First-principles data

Formula & Space group & Case & Functional & Remark & Result & observed \\
\hline
TaTi$_5$Fe$_4$Cu$_2$ intermetallic & I4/mmm & - & MACE-MPA-0 (machine-learned potential) & - & second-order elastic constant C$_{44}$ 66.19 GPa; Voigt-Reuss-Hill Poisson ratio ν$_{VRH}$ 0.329; longitudinal wave speed c$_L$ in a polycrystal 5.441 km s⁻¹; transverse sound velocity v$_t$ of the polycrystalline aggregate 2.749 km s⁻¹; θ$_D$ from the mean sound velocity 383.7 K & - \\
MnPt$_3$Ni$_4$ intermetallic & P4/mmm & - & r2SCAN & not the ground state; doubtful & second-order elastic constant C$_{44}$ 126.7 GPa; orbital magnetic moment of the most magnetic element 0.010 Bohr magnetons; Voigt-Reuss-Hill Poisson ratio ν$_{VRH}$ 0.317; longitudinal wave speed c$_L$ in a polycrystal 4.808 km s⁻¹; transverse sound velocity v$_t$ of the polycrystalline aggregate 2.491 km s⁻¹; θ$_D$ from the mean sound velocity 353.7 K & - \\
NiSbSn & R$\bar{3}$m & - & PET-OMat-S (machine-learned potential) & - & second-order elastic constant C$_{44}$ 27.88 GPa; Voigt-Reuss-Hill Poisson ratio ν$_{VRH}$ 0.398; longitudinal wave speed c$_L$ in a polycrystal 3.567 km s⁻¹; transverse sound velocity v$_t$ of the polycrystalline aggregate 1.470 km s⁻¹; θ$_D$ from the mean sound velocity 178.7 K & - \\
GeSi$_2$C$_2$Sn & I$\bar{4}$m2 & - & PET-OMat-S (machine-learned potential) & - & second-order elastic constant C$_{44}$ 96.73 GPa; Voigt-Reuss-Hill Poisson ratio ν$_{VRH}$ 0.237; empirically estimated Vickers hardness 10.84 GPa; longitudinal wave speed c$_L$ in a polycrystal 6.592 km s⁻¹; transverse sound velocity v$_t$ of the polycrystalline aggregate 3.869 km s⁻¹; θ$_D$ from the mean sound velocity 510.2 K & - \\
TaNi$_2$P$_2$ (tantalum nickel phosphide) & P$\bar{3}$m1 & - & SevenNet-l3i5 (machine-learned potential) & - & second-order elastic constant C$_{44}$ 72.59 GPa; Voigt-Reuss-Hill Poisson ratio ν$_{VRH}$ 0.385; longitudinal wave speed c$_L$ in a polycrystal 5.213 km s⁻¹; transverse sound velocity v$_t$ of the polycrystalline aggregate 2.251 km s⁻¹; θ$_D$ from the mean sound velocity 316.5 K & - \\
HfZr$_3$Sb$_2$As$_2$ & P3m1 & - & SevenNet-0 (machine-learned potential) & - & second-order elastic constant C$_{44}$ 53.65 GPa; Voigt-Reuss-Hill Poisson ratio ν$_{VRH}$ 0.377; longitudinal wave speed c$_L$ in a polycrystal 4.070 km s⁻¹; transverse sound velocity v$_t$ of the polycrystalline aggregate 1.810 km s⁻¹; θ$_D$ from the mean sound velocity 215.7 K & - \\
InAl$_4$N$_2$As$_3$ & R3m & - & SevenNet-0 (machine-learned potential) & - & second-order elastic constant C$_{44}$ 26.27 GPa; Voigt-Reuss-Hill Poisson ratio ν$_{VRH}$ 0.347; empirically estimated Vickers hardness 3.835 GPa; longitudinal wave speed c$_L$ in a polycrystal 5.080 km s⁻¹; transverse sound velocity v$_t$ of the polycrystalline aggregate 2.456 km s⁻¹; θ$_D$ from the mean sound velocity 309.3 K & - \\
Ta$_2$PdNi$_3$Al$_2$ intermetallic & P3m1 & - & PET-OMat-S (machine-learned potential) & - & second-order elastic constant C$_{44}$ 75.64 GPa; Voigt-Reuss-Hill Poisson ratio ν$_{VRH}$ 0.305; longitudinal wave speed c$_L$ in a polycrystal 5.384 km s⁻¹; transverse sound velocity v$_t$ of the polycrystalline aggregate 2.851 km s⁻¹; θ$_D$ from the mean sound velocity 391.2 K & - \\
Zr2FeIn & P4/mmm & - & PET-OMat-S (machine-learned potential) & - & second-order elastic constant C$_{44}$ 13.07 GPa; Voigt-Reuss-Hill Poisson ratio ν$_{VRH}$ 0.383; longitudinal wave speed c$_L$ in a polycrystal 4.287 km s⁻¹; transverse sound velocity v$_t$ of the polycrystalline aggregate 1.868 km s⁻¹; θ$_D$ from the mean sound velocity 233.6 K & - \\
YLiO$_2$ (yttrium lithium oxide) & P6$_3$/mmc & - & MACE-MPA-0 (machine-learned potential) & - & second-order elastic constant C$_{44}$ 2.44 GPa; Voigt-Reuss-Hill Poisson ratio ν$_{VRH}$ 0.385 & - \\
Ca2MoO4 & I4/mmm & - & PET-MAD-S 1.6 (machine-learned potential) & - & second-order elastic constant C$_{44}$ 57.03 GPa; Voigt-Reuss-Hill Poisson ratio ν$_{VRH}$ 0.325; longitudinal wave speed c$_L$ in a polycrystal 7.286 km s⁻¹; transverse sound velocity v$_t$ of the polycrystalline aggregate 3.708 km s⁻¹; θ$_D$ from the mean sound velocity 527.0 K & - \\
Co$_2$CuAl intermetallic & P4/mmm & - & MACE-MPA-0 (machine-learned potential) & - & second-order elastic constant C$_{44}$ 122.5 GPa; Voigt-Reuss-Hill Poisson ratio ν$_{VRH}$ 0.310; longitudinal wave speed c$_L$ in a polycrystal 5.751 km s⁻¹; transverse sound velocity v$_t$ of the polycrystalline aggregate 3.016 km s⁻¹; θ$_D$ from the mean sound velocity 444.6 K & - \\
Mo$_8$Ru intermetallic & I4/mmm & - & SevenNet-0 (machine-learned potential) & - & second-order elastic constant C$_{44}$ 24.55 GPa; Voigt-Reuss-Hill Poisson ratio ν$_{VRH}$ 0.450; longitudinal wave speed c$_L$ in a polycrystal 5.356 km s⁻¹; transverse sound velocity v$_t$ of the polycrystalline aggregate 1.620 km s⁻¹; θ$_D$ from the mean sound velocity 219.5 K & - \\
V3Re2Al & P4/mmm & - & PET-OMat-S (machine-learned potential) & - & second-order elastic constant C$_{44}$ 108.6 GPa; Voigt-Reuss-Hill Poisson ratio ν$_{VRH}$ 0.297; longitudinal wave speed c$_L$ in a polycrystal 5.640 km s⁻¹; transverse sound velocity v$_t$ of the polycrystalline aggregate 3.032 km s⁻¹; θ$_D$ from the mean sound velocity 417.2 K & - \\
MgBi$_2$O$_6$ (magnesium bismuth oxide) & P$\bar{4}$2$_1$m & - & r2SCAN & - & second-order elastic constant C$_{44}$ 51.90 GPa; Voigt-Reuss-Hill Poisson ratio ν$_{VRH}$ 0.309 & - \\
Fe$_2$Co$_3$Pt intermetallic & P$\bar{3}$m1 & - & PET-OMat-S (machine-learned potential) & - & second-order elastic constant C$_{44}$ 64.47 GPa; Voigt-Reuss-Hill Poisson ratio ν$_{VRH}$ 0.333; longitudinal wave speed c$_L$ in a polycrystal 4.968 km s⁻¹; transverse sound velocity v$_t$ of the polycrystalline aggregate 2.486 km s⁻¹; θ$_D$ from the mean sound velocity 361.1 K & - \\
Re3Si & Fm-3m & - & HSEsol & - & second-order elastic constant C$_{44}$ 72.51 GPa; Voigt-Reuss-Hill Poisson ratio ν$_{VRH}$ 0.407; longitudinal wave speed c$_L$ in a polycrystal 5.100 km s⁻¹; transverse sound velocity v$_t$ of the polycrystalline aggregate 2.021 km s⁻¹; θ$_D$ from the mean sound velocity 285.1 K & - \\
K$_2$AgAuS$_2$ (potassium silver gold sulfide) & P$\bar{6}$m2 & - & MACE-MPA-0 (machine-learned potential) & doubtful: the cell is unstable against strain in DFT & second-order elastic constant C$_{44}$ 14.45 GPa; Voigt-Reuss-Hill Poisson ratio ν$_{VRH}$ 0.285; longitudinal wave speed c$_L$ in a polycrystal 3.459 km s⁻¹; transverse sound velocity v$_t$ of the polycrystalline aggregate 1.896 km s⁻¹; θ$_D$ from the mean sound velocity 211.8 K & - \\
TiSn3S7Se & R3m & - & PET-MAD-S 1.6 (machine-learned potential) & - & second-order elastic constant C$_{44}$ 26.93 GPa; Voigt-Reuss-Hill Poisson ratio ν$_{VRH}$ 0.253; longitudinal wave speed c$_L$ in a polycrystal 4.442 km s⁻¹; transverse sound velocity v$_t$ of the polycrystalline aggregate 2.554 km s⁻¹; θ$_D$ from the mean sound velocity 295.7 K & - \\
V$_5$MoRu$_4$ intermetallic & P4/mmm & - & MACE-MPA-0 (machine-learned potential) & - & second-order elastic constant C$_{44}$ 88.95 GPa; Voigt-Reuss-Hill Poisson ratio ν$_{VRH}$ 0.352; longitudinal wave speed c$_L$ in a polycrystal 6.134 km s⁻¹; transverse sound velocity v$_t$ of the polycrystalline aggregate 2.930 km s⁻¹; θ$_D$ from the mean sound velocity 408.7 K & - \\
RbKPb2As2 & P3m1 & - & PET-MAD-S 1.6 (machine-learned potential) & - & second-order elastic constant C$_{44}$ 17.64 GPa; Voigt-Reuss-Hill Poisson ratio ν$_{VRH}$ 0.246; longitudinal wave speed c$_L$ in a polycrystal 2.801 km s⁻¹; transverse sound velocity v$_t$ of the polycrystalline aggregate 1.626 km s⁻¹; θ$_D$ from the mean sound velocity 165.5 K & - \\
ZrHfGaC (zirconium hafnium gallium carbide) & P3m1 & - & MACE-MPA-0 (machine-learned potential) & - & second-order elastic constant C$_{44}$ 77.94 GPa; Voigt-Reuss-Hill Poisson ratio ν$_{VRH}$ 0.242; longitudinal wave speed c$_L$ in a polycrystal 5.039 km s⁻¹; transverse sound velocity v$_t$ of the polycrystalline aggregate 2.938 km s⁻¹; θ$_D$ from the mean sound velocity 379.3 K & - \\
SrIrNiBiSb & P4/nmm & - & PET-OMat-S (machine-learned potential) & - & second-order elastic constant C$_{44}$ 32.86 GPa; Voigt-Reuss-Hill Poisson ratio ν$_{VRH}$ 0.333; longitudinal wave speed c$_L$ in a polycrystal 3.475 km s⁻¹; transverse sound velocity v$_t$ of the polycrystalline aggregate 1.740 km s⁻¹; θ$_D$ from the mean sound velocity 206.1 K & - \\
Heusler Co2FeIn & Fm-3m & - & HSEsol & - & second-order elastic constant C$_{44}$ 95.69 GPa; highest spin magnetic moment among all atomic sites 3.318 Bohr magnetons; Voigt-Reuss-Hill Poisson ratio ν$_{VRH}$ 0.151; longitudinal wave speed c$_L$ in a polycrystal 4.269 km s⁻¹; transverse sound velocity v$_t$ of the polycrystalline aggregate 2.738 km s⁻¹; θ$_D$ from the mean sound velocity 375.3 K & - \\
HfSi$_5$N$_8$ & I$\bar{4}$ & - & GFN1-xTB (tight binding) & doubtful: the cell is unstable against strain in DFT & second-order elastic constant C$_{44}$ 80.93 GPa; Voigt-Reuss-Hill Poisson ratio ν$_{VRH}$ 0.343; longitudinal wave speed c$_L$ in a polycrystal 7.739 km s⁻¹; transverse sound velocity v$_t$ of the polycrystalline aggregate 3.781 km s⁻¹; θ$_D$ from the mean sound velocity 568.0 K & - \\
VScO3 & P63/mmc & - & MACE-MPA-0 (machine-learned potential) & - & second-order elastic constant C$_{44}$ 58.93 GPa; Voigt-Reuss-Hill Poisson ratio ν$_{VRH}$ 0.375; longitudinal wave speed c$_L$ in a polycrystal 7.304 km s⁻¹; transverse sound velocity v$_t$ of the polycrystalline aggregate 3.267 km s⁻¹; θ$_D$ from the mean sound velocity 479.2 K & - \\
LiAgMoO$_4$ (lithium silver molybdenum oxide) & I$\bar{4}$ & - & MACE-MPA-0 (machine-learned potential) & - & second-order elastic constant C$_{44}$ 14.83 GPa; Voigt-Reuss-Hill Poisson ratio ν$_{VRH}$ 0.340; longitudinal wave speed c$_L$ in a polycrystal 3.475 km s⁻¹; transverse sound velocity v$_t$ of the polycrystalline aggregate 1.710 km s⁻¹; θ$_D$ from the mean sound velocity 222.7 K & - \\
InAgSe$_2$ (indium silver selenide) & P$\bar{4}$2$_1$m & using the YAgSe$_2$ cell parameters & PET-OMat-S+D3(BJ) (machine-learned potential) & - & second-order elastic constant C$_{44}$ 9.05 GPa; Voigt-Reuss-Hill Poisson ratio ν$_{VRH}$ 0.384; longitudinal wave speed c$_L$ in a polycrystal 3.203 km s⁻¹; transverse sound velocity v$_t$ of the polycrystalline aggregate 1.391 km s⁻¹; θ$_D$ from the mean sound velocity 163.4 K & InAgSe2 (I-42d): transverse speed of sound = 1.51 km/s (by ultrasonic resonance interference, on a polycrystal); unstrained InAgSe2 (chalcopyrite, I-42d): Debye temperature = 138 K (single crystal); unstrained InAgSe2 (tetragonal chalcopyrite, I-42d): longitudinal speed of sound = 3.296 km/s (ceramic, ultrasonic resonance interference) \\
SnGe$_3$Si$_{10}$ & R3m & - & PET-MAD-S 1.6 (machine-learned potential) & - & second-order elastic constant C$_{44}$ 42.01 GPa; Voigt-Reuss-Hill Poisson ratio ν$_{VRH}$ 0.249; empirically estimated Vickers hardness 7.203 GPa; longitudinal wave speed c$_L$ in a polycrystal 6.486 km s⁻¹; transverse sound velocity v$_t$ of the polycrystalline aggregate 3.751 km s⁻¹; θ$_D$ from the mean sound velocity 445.1 K & - \\
Ti2Ni4InGa & P4/mmm & - & PET-OMat-S (machine-learned potential) & - & second-order elastic constant C$_{44}$ 46.55 GPa; Voigt-Reuss-Hill Poisson ratio ν$_{VRH}$ 0.379; longitudinal wave speed c$_L$ in a polycrystal 5.012 km s⁻¹; transverse sound velocity v$_t$ of the polycrystalline aggregate 2.216 km s⁻¹; θ$_D$ from the mean sound velocity 310.9 K & - \\
CaIr$_2$In$_2$ intermetallic & I4/mmm & starting from orthorhombic Fmmm & MACE-MPA-0 (machine-learned potential) & - & second-order elastic constant C$_{44}$ 20.54 GPa; Voigt-Reuss-Hill Poisson ratio ν$_{VRH}$ 0.387; longitudinal wave speed c$_L$ in a polycrystal 3.445 km s⁻¹; transverse sound velocity v$_t$ of the polycrystalline aggregate 1.482 km s⁻¹; θ$_D$ from the mean sound velocity 177.3 K & - \\
HfFe$_5$ intermetallic & F$\bar{4}$3m & - & PBEsol & - & second-order elastic constant C$_{44}$ 100.4 GPa; highest spin magnetic moment among all atomic sites 2.771 Bohr magnetons; magnetocrystalline anisotropy per atom (positive favours an easy axis over an easy plane) 0.000 meV per atom; magnetocrystalline anisotropy energy density (positive for an easy axis) 0.000 MJ/m³; orbital magnetic moment of the most magnetic element 0.053 Bohr magnetons; Voigt-Reuss-Hill Poisson ratio ν$_{VRH}$ 0.295 & - \\